Calculated properties

compound  symmetry  system  functional  remark  result  observed
monoclinic TiPtS2Se2  Cm, #8  -  rev-vdW-DF2  doubtful: the gap is so narrow that the bands may be inverted  mh* (harmonic average over directions) 0.679 m_0  -
monoclinic ZnCdH2O2F2  Pm, #6  -  r2SCAN  -  εs 9.2  -
tetragonal YCuNiP2  I-4m2, #119  on the lattice of CaCuNiP2  HSE06  -  density of electronic states g(E) within roughly 0.2 eV on either side of the Fermi level 0.207 states/eV per atom  -
monoclinic Na2LaBiTeS3  Pm, #6  -  PET-OMat-S (machine-learned potential)  -  atomic volume 27.4 Å³ per atom  -
alpha-SnS  Pnma, #62  -1.5% uniaxial strain along [010]  LDA  doubtful: it relaxed to a cell whose proportions differ from the given one's by over 8%  wavenumber of the lowest-lying optical phonon at the Brillouin zone centre (negative if imaginary) 40.17 1/cm  -
tetragonal ordered Hf0.25Ti0.75  P4/mmm, #123  -  PBEsol  -  atomic volume 17.9 Å³ per atom  -
cubic FeAl  Pm-3m, #221  -  AM05  without LO-TO splitting  highest optical phonon frequency at Γ 364 1/cm  -
rhombohedral ZrS2  R-3m, #166  -1% biaxial strain in the (0001) plane  HSE06+D3(BJ)  -  wavenumber of the lowest-lying optical phonon at the Brillouin zone centre (negative if imaginary) 26.41 1/cm  -
trigonal Ga2AlPAs2  P3m1, #156  +0.75% biaxial strain in the (0001) plane  RS-DDH  -  computed bandgap energy 1.65 eV  -
orthorhombic Ag2GaAlO4  Pnnm, #58  -  PET-OMAD-S (machine-learned potential)  -  B0 155 GPa  -
orthorhombic YNi4Sn  Cmmm, #65  -  HSE06  -  θD from the mean sound velocity 371.4 K  -
BaOsO3  Pm-3m  at 16 GPa  r2SCAN  -  atomic volume 12.1 Å³ per atom  -
Pt4I3Br5  P1  -  PBEsol  doubtful  εs 10.5  -
WO3  Pbcn  at 9 GPa  PBEsol  -  atomic volume 11.9 Å³ per atom  WO3 (P21/c) at ambient pressure: volume = 13.22 Å³/atom (diffraction)
Ga2SeI4  I4/mmm  -  r2SCAN  -  density ρ 4.571 g cm⁻³; average nearest-neighbor distance 3.005 Å; unit cell dimension a 7.908 Å; length of lattice vector c 8.435 Å; avg. NN distance at the Ga site (8 neighbors) 3.502 Å  -
triclinic MgZnCdS3  P1, #1  -  HSE06  -  speed of sound (shear waves, polycrystal) 2.544 km/s; θD from the mean sound velocity 300.7 K  -